DFT results

M06-2X gives AlB4N5 in I-4m2, no. 119 ((001) biaxial strain, ε_∥ = -2.25%, ε_⊥ = 0) a theoretical E_g of 7.5 eV.

rev-vdW-DF2 predicts that Mn2FeNi in Pmm2 (at 4 GPa) has a theoretical E_g of 0.0 eV.

r2SCAN0 predicts that Al6P3AsSb2 in P3m1, no. 156 has a theoretical E_g of 1.8 eV.

N12-SX gives CdSnS2 in P3m1, no. 156 a theoretical E_g of 1.7 eV.

OFR2 gives W3Ta2Nb in P4/mmm, no. 123 a theoretical E_g of 0.0 eV.

MS1 predicts that Sn3ZnRu4La2 in P-4m2, no. 115 (at the lattice parameters of La2Ru4ZnGe3) has a theoretical E_g of 0.0 eV.

mBEEF predicts that TaHfMoS6 in P3m1 (on the lattice of TaTiMoS6) has a theoretical E_g of 0.0 eV.

r2SCAN+rVV10 gives RbMgBi in P4/nmm a theoretical E_g of 0.8 eV.

r2SCAN predicts that Ba2SbBr in P4/mmm, no. 123 has a theoretical E_g of 0.0 eV.

AM05 gives RePt8 in I4/mmm a theoretical E_g of 0.0 eV.

PBEsol+SOC predicts that GaO in Immm, no. 71 ((001) in-plane biaxial strain of +4.5%) has a theoretical E_g of 1.2 eV.

HSE06 predicts that RuV2Ti in Immm, no. 71 has a theoretical E_g of 0.0 eV.

PBEsol gives AlB2P3 in P3m1, no. 156 (under 4 GPa pressure) a theoretical E_g of 0.0 eV.

GLLB-SC gives ZrCaN2 in R-3m, no. 166 ((0001) in-plane biaxial strain of +1%) a theoretical E_g of 2.0 eV.

PBEsol predicts that VLiSe3 in Cm, no. 8 has a theoretical E_g of 0.5 eV.

optB88-vdW predicts that BaAl2O4 in C2 (-3.6% uniaxial strain along [001]) has a theoretical E_g of 4.4 eV. In the lab, BaAl2O4 (P63) shows an optical gap of 6.5 eV (roughly, at 10 K, by ultraviolet excitation spectroscopy, on a powder).